Calculated properties

hybrid DFT (HSE06) predicts that MnGa2Se4 in I-4 (-3.6% biaxial strain in the (001) plane) has a calculated band gap of 2.3 eV. As measured, unstrained MnGa2Se4 (defective chalcopyrite, I-4) has a band gap of 2.67 eV (single crystal, 0 K, temperature-dependent optical absorption).
HSE12s+SOC gives C2 Mo1 Si2 W3 in #156 a calculated band gap of 0.0 eV.
GW (G₀W₀@PBE) gives Cd6 S5 Te1 in #8 a calculated band gap of 1.1 eV.
hybrid DFT (HSE06) predicts that Ga3 In1 N1 Sb3 in #8 has a calculated band gap of 0.0 eV.
r²SCAN+rVV10 predicts that rhombohedral graphite (carbon) in #166 (external pressure of 4.5 GPa) has a calculated band gap of 0.0 eV. When C (diamond, Fd-3m) at ambient pressure is measured, the band gap is 5.33 eV (indirect).
hybrid DFT (HSE06) gives Ge1 Li2 Pb1 S3 Se1 in #8 (+2% biaxial strain parallel to (010), zero out-of-plane strain) a calculated band gap of 2.8 eV.
DFT-PBEsol predicts that SbGaF6 in R-3 has a calculated band gap of 3.7 eV.
DFT (LDA) predicts that Se1 Te1 Zn2 in #160 (+2% isotropic strain within the (0001) plane) has a calculated band gap of 0.4 eV. Measurements on unstrained ZnSe0.5Te0.5 (alloy, F-43m) find a band gap of 2.3 eV.
MN12-SX gives NaTlSeTe in I212121 (on the lattice of NaInSeTe) a calculated band gap of 1.4 eV.
hybrid DFT (HSE06) predicts that B20 RuGe ([001] axis strained by -3%, remaining dimensions unchanged) (remark: doubtful) has a calculated band gap of 0.4 eV. As measured, unstrained RuGe (B20 cubic, P213) has a band gap of 0.15 eV (ceramic, electrical resistivity).
hybrid DFT (HSE06) predicts that ScInSe2 in R-3m has a calculated band gap of 0.4 eV.
hybrid DFT (HSE06) predicts that BaSrPtSi in R3m has a calculated band gap of 0.0 eV.
DFT (r2SCAN) predicts that C3 Ge1 Mo1 Ti1 in #156 (+1.6% isotropic strain within the (0001) plane) has a calculated band gap of 0.0 eV.
PBEsol+DMFT gives Ni2ZnGe in Fm-3m a calculated band gap of 0.0 eV.
hybrid DFT (HSE06) gives Al2 N1 P1 in #115 a calculated band gap of 0.0 eV.
WC gives TlAuI2 in C2/m a calculated band gap of 1.7 eV.
WC gives K1 Li1 Te1 in #187 (at the lattice parameters of KLiSe) a calculated band gap of 2.2 eV.
DFT (r2SCAN) predicts that Cu1 P3 Si2 in #44 (-2% isotropic strain within the (100) plane) has a calculated band gap of 0.0 eV.
hybrid DFT (HSE06) predicts that Bi2 Ca1 Zr1 in #166 (uniaxial strain ∥ [1-100]: +1.2%) has a calculated band gap of 0.0 eV.
HISS gives ScPt2Zn3 in P6/mmm (-0.5% biaxial strain in the (0001) plane) a calculated band gap of 0.0 eV.
DFT (LDA) gives CsBaHgSb in F-43m a calculated band gap of 0.6 eV.
DD-r²SCANH predicts that Ge1 Hf1 O8 Ti2 in #10 has a calculated band gap of 3.7 eV.
DFT-PBEsol predicts that Cu2 S3 Si1 in #36 (uniaxial strain ∥ [100]: -2%) has a calculated band gap of 1.2 eV. As measured, unstrained Cu2 S3 Si1 (Cc) has a band gap of 2.56 eV (powder).
M08-SO predicts that CdI2-type hafnium(IV) selenide (+1.5% isotropic strain within the (0001) plane) has a calculated band gap of 3.4 eV. Measurements on unstrained HfSe2 (P-3m1) find a band gap of 1.1 eV.